How well do first-principles methods describe Pb(OH)Cl (Pnma)?

Density: calculated: r²SCAN 6.12 g/cm³; r2SCAN+rVV10 6.3 g/cm³; r2SCANh 6.14 g/cm³; rev-vdW-DF2 6.202 g/cm³ | measured: 6.14 g/cm³ (laurionite, calculated from X-ray cell); 6.24 g/cm³ (laurionite, specific gravity); 6.2 g/cm³ (laurionite)
Formation energy: calculated: r2SCANh -1.286 eV/atom; r2SCAN+rVV10 -1.331 eV/atom; r²SCAN -1.289 eV/atom | measured: -110.1 kcal/mol, or -1.194 eV/atom (formation enthalpy, laurionite)
Volume: calculated: r2SCAN+rVV10 17.11 Å³/atom; r2SCANh 17.57 Å³/atom; DFT-LDA 16.06 Å³/atom; r²SCAN 17.61 Å³/atom; rev-vdW-DF2 17.38 Å³/atom | measured: 17.33 Å³/atom (diffraction)